RbBaYSe3 (C2/m) | HSE06 hybrid DFT | calculated electronic band gap: 2.82 eV
Ag3Ge5P6 (I-43m) | HSE06 hybrid DFT | calculated electronic band gap: 0.91 eV [measured: band gap 0.76 eV (single crystal, p-type)]
Ga4 Mg2 Sn1 (I4/mmm, no. 139) | r2SCAN meta-GGA | calculated electronic band gap: 0.00 eV
As2 Te1 (P3̄m1, no. 164) | optB86b-vdW | calculated electronic band gap: 0.00 eV
Cd2Zn3InGa4As5S5 (Pmm2) | an optimally tuned hybrid with spin-orbit coupling | calculated electronic band gap: 1.25 eV
Co1 Fe2 Mn1 (F4̄3m, no. 216) | r2SCAN meta-GGA | calculated electronic band gap: 0.00 eV
Hf3 Pt4 S14 (R3̄, no. 148) | G0W0 with spin-orbit coupling | calculated electronic band gap: 1.90 eV
Li3 Nb1 O4 (Pmn2₁, no. 31) | HSE06 hybrid DFT | calculated electronic band gap: 6.95 eV
InGaAs2 (I-42d) | HSE06 hybrid DFT | calculated electronic band gap: 0.76 eV [measured: Ga0.5In0.5As (alloy, F-43m): band gap 0.72 eV (polycrystal, 300 K, direct, n = 5e16 to 2.5e18 cm-3, photoconductivity)]
Bi1 O10 Ta3 (Pmm2, no. 25) | r2SCANh | calculated electronic band gap: 0.85 eV
B1 Li1 O2 (C2/m, no. 12) | HSE06 hybrid DFT | calculated electronic band gap: 6.87 eV [measured: B1 Li1 O2 (P21/c): optical gap 7.56 eV (vacuum-UV transmission cutoff)]
Bi1 In2 Tl1 (P4/mmm, no. 123) | r2SCAN meta-GGA | calculated electronic band gap: 0.00 eV
S4 Tl2 Zn3 (Ibam, no. 72) | HSE06 hybrid DFT | calculated electronic band gap: 2.32 eV
Be2 F5 N1 O1 (P2₁2₁2₁, no. 19) | HSE06 hybrid DFT | calculated electronic band gap: 5.62 eV
rock-salt LaN (Fm-3m) | r2SCAN meta-GGA | calculated electronic band gap: 0.20 eV
LaSc2AlTe6 (Cmc21) | HSE06 hybrid DFT | calculated electronic band gap: 1.17 eV
Au2 Mg1 O4 (P2₁/c, no. 14) | r2SCAN meta-GGA | calculated electronic band gap: 1.83 eV
ZnAl2GeN4 (I-42m) | an optimally tuned hybrid with spin-orbit coupling | calculated electronic band gap: 4.71 eV
tetragonal PbTiO₃ | DD-r2SCANH with spin-orbit coupling | calculated electronic band gap: 3.39 eV
As1 B1 F4 Zn2 (Cc, no. 9) | HSE06 hybrid DFT | calculated electronic band gap: 3.59 eV
Cl2 O1 Ru1 (Immm, no. 71) | HSE06+D3 | calculated electronic band gap: 2.09 eV
Hf2 O13 Ti2 V2 (Cmm2, no. 35) | r2SCAN meta-GGA | calculated electronic band gap: 1.64 eV
Ag2 Be1 Ge1 Se4 (I4̄, no. 82) | DD-RSH-CAM with spin-orbit coupling | calculated electronic band gap: 1.99 eV
LiAl5S8 (Pmma) | r2SCAN meta-GGA | calculated electronic band gap: 2.47 eV